Calculated properties

| formula | symmetry | system | measured | theory | remark | result |
|---|---|---|---|---|---|---|
| lithium carbide (LiC) | Immm | - | - | DFT-LDA | - | calculated largest eigenvalue gap in the neighborhood of the Fermi level 3.201 eV; calculated highest occupied to lowest unoccupied eigenvalue gap 3.201 eV |
| YScGaN3 | P3m1 | Cd substituting for Ga, 1 in 4 | - | HSE | - | calculated largest eigenvalue gap in the neighborhood of the Fermi level 1.712 eV; calculated highest occupied to lowest unoccupied eigenvalue gap 0.000 eV |
| ScInN2 | R-3m | neutral In vacancy, 28-atom cell | - | PBE0 | doubtful: the moment doesn't fit the electron count, so bands are partly filled on this k-mesh | calculated largest eigenvalue gap in the neighborhood of the Fermi level 2.859 eV; calculated highest occupied to lowest unoccupied eigenvalue gap 0.000 eV; total spin magnetic moment of the cell 1.25 μB; maximum spin magnetic moment on a single atom 0.179 μB |
| tungsten molybdenum sulfide (WMo₃S₈) | Pmm2 | Cr atom occupying a Mo lattice site (site 3 of 3), 16.7% Cr | - | HSEsol | doubtful | calculated largest eigenvalue gap in the neighborhood of the Fermi level 1.055 eV; calculated highest occupied to lowest unoccupied eigenvalue gap 1.055 eV |
| 3C-germanium carbide | - | neutral C vacancy defect, 32-atom cell | - | r²SCAN | - | calculated largest eigenvalue gap in the neighborhood of the Fermi level 0.930 eV; calculated highest occupied to lowest unoccupied eigenvalue gap 0.000 eV |
| lithium calcium phosphide (LiCaP) | P31m | neutral P vacancy defect (next to 3 Ca and 6 Li), 27-atom cell | - | WC | - | calculated largest eigenvalue gap in the neighborhood of the Fermi level 0.612 eV; calculated highest occupied to lowest unoccupied eigenvalue gap 0.000 eV |
| kesterite CZTS | - | - | - | DFT-LDA | - | calculated largest eigenvalue gap in the neighborhood of the Fermi level 0.203 eV; calculated highest occupied to lowest unoccupied eigenvalue gap 0.203 eV |
| digallium pentatelluride (Ga₂Te₅) | I4/m | neutral H interstitial defect, 28-atom cell | Ga2Te5 (I4/m): smallest direct gap 1.36 eV (film, optical absorption corrected for scattering) | MS2 | - | calculated largest eigenvalue gap in the neighborhood of the Fermi level 1.090 eV; calculated highest occupied to lowest unoccupied eigenvalue gap 0.000 eV |